Calculations on ZnSn5O6 in Pmm2, orthorhombic (+2% uniaxial strain along [010]) with r2SCAN+D3(BJ) yield a longest center-to-vertex distance in the Zn coordination polyhedron of 2.042 Å and a mean transverse strain ε_trans of -0.861 %.
With DFT-LDA, we obtain for Mo2SSe3 in P-3m1, trigonal (P-3m1 order with 5% unlike pairs) (remark: doubtful: it includes the strain energy of another functional's geometry) an energy difference ΔE with respect to the P3m1 ordered configuration of 1.323 meV atom⁻¹.
Calculations on Mo2W2S3Se5 in P3m1, trigonal (-1.6% biaxial strain in the (0001) plane) with HSE06@PBE yield a calculated lowest direct band-gap energy E_dir of 1.858 eV.
With optB88-vdW, we obtain for MgAgAs-type SnNiHf (-4.5% uniaxial strain along [111]) a strain-induced change in total energy of 22.18 meV atom⁻¹ and a uniaxial stress (tension positive) of -8.358 GPa.
With GGA-PBE, we obtain for AlGa2BN4 in Cm, monoclinic a unit cell dimension a of 11.08 Å, a unit-cell edge length b of 3.046 Å, a length of lattice vector c of 5.286 Å, a theoretical density of 4.872 g cm⁻³, a mean nearest-neighbor separation of 1.753 Å and a conventional-cell β of 117.0 degrees.
Calculations on PtHg2 in P4/mmm (+3% uniaxial strain along [110]) with GGA-PBEsol (remark: doubtful) yield an average Fermi velocity of 9.217 10⁵ m/s.
With HSE06@PBE, we obtain for Zn2MgO3 in Cmc2_1, orthorhombic (+3% shear strain between [010] and [100]) a calculated VBM–CBM gap of 3.56 eV. Experiment gives Zn2MgO3 (alloy, P63mc) a band gap of 3.99 eV (film, optical transmission).
Calculations on zinc-blende AlAs in F-43m, cubic with CHGNet 0.3.0 (machine-learned potential) (remark: without LO-TO splitting) yield a highest phonon wavenumber at q = 0 (without LO–TO splitting) of 183 1/cm. When it is measured, the highest zone-centre phonon is 363 cm⁻¹ (zinc blende, Raman).
With GGA-PBE, we obtain for Be2TeSe in P-4m2, tetragonal a cell volume per atom of 20.0 Å^3/atom.
With HSE06@PBE, we obtain for Bi2TeSe in P3m1, trigonal (+2% biaxial strain in the (0001) plane) (remark: doubtful: the step to a band edge, which was taken from another method's bands, may not hold here) a calculated VBM–CBM gap of 0.31 eV.
With SevenNet-l3i5 (machine-learned potential), we obtain for LiNbCl3 in P63/mmc (remark: without LO-TO splitting) a highest phonon wavenumber at q = 0 (without LO–TO splitting) of 375 1/cm.
Calculations on TiPdPt2Si3Ge in Pm (-0.75% uniaxial strain along [001]) with GGA-PBEsol yield a cell volume per atom of 15.3 Å^3/atom.
With GGA-PBEsol, we obtain for Al4AsSb3 in R3m, rhombohedral a directionally averaged hole effective mass (harmonic mean) of 0.183 m_0.
With GGA-PBEsol, we obtain for WMgCu2O6 in R3, rhombohedral a theoretical density of 6.884 g cm⁻³, a mean nearest-neighbor separation of 1.951 Å, a unit cell dimension a of 5.085 Å, a length of lattice vector c of 13.93 Å and a mean distance d_avg of the 6 nearest atoms from the Mg site of 2.098 Å.
Calculations on delafossite GaCuO2 with PET-MAD-S 1.6 (machine-learned potential) yield a bulk elastic modulus of 168 GPa. Experiment gives GaCuO2 (R-3m) a bulk modulus of 202 GPa (delafossite, powder).
Calculations on a 2D sheet of MoS2 with PBE0@PBE yield a conduction band minimum below the vacuum level of 3.45 eV.
Calculations on Ga7AlN2As6 in R3 with PET-OMAD-S (machine-learned potential) yield a wavenumber of the lowest-lying optical phonon at the Brillouin zone centre (negative if imaginary) of 76.03 1/cm.
With GGA-PBEsol, we obtain for MoV3 in Fm-3m, cubic a unit cell dimension a of 5.995 Å, a theoretical density of 7.670 g cm⁻³ and a mean nearest-neighbor separation of 2.596 Å.
Calculations on Mo4Nb2WNi in P4/mmm, tetragonal (+1.5% biaxial strain in the (001) plane) with GGA-PBE yield a Fermi-level density of states of 1.268 states/eV per atom and a mean biaxial stress (tension positive) of 5.013 GPa.
With mBJ, we obtain for Ga5PAs4 in I-4 a directionally averaged hole effective mass (harmonic mean) of 0.188 m_0.
Calculations on MoTaS4 in P-3m1, trigonal (+1.6% biaxial strain in the (10-10) plane) with PBE+D3(BJ) yield an electronic DOS in a window of about ±0.4 eV centered on the Fermi energy of 0.316 states/eV per atom, a strain-induced change in total energy of 3.228 meV atom⁻¹ and a mean biaxial stress (tension positive) of 1.932 GPa.
With r²SCAN, we obtain for ReMn2FeO6 in P2_1/c, monoclinic a largest atomic spin magnetic moment of 4.470 Bohr magnetons. In the lab, it shows an ordered moment of 4.86 μB (for Fe, 1.5 K, neutron powder diffraction).
With PET-OMat-S (machine-learned potential), we obtain for NiFe2 in P-3m1, trigonal (-2% biaxial strain in the (0001) plane) a strain-induced change in total energy of 9.763 meV atom⁻¹ and a mean biaxial stress (tension positive) of -7.005 GPa.
With optB86b-vdW, we obtain for AuHO in Aem2, orthorhombic (remark: doubtful: the gap is so narrow that the bands may be inverted) a directionally averaged hole effective mass (harmonic mean) of 0.450 m_0.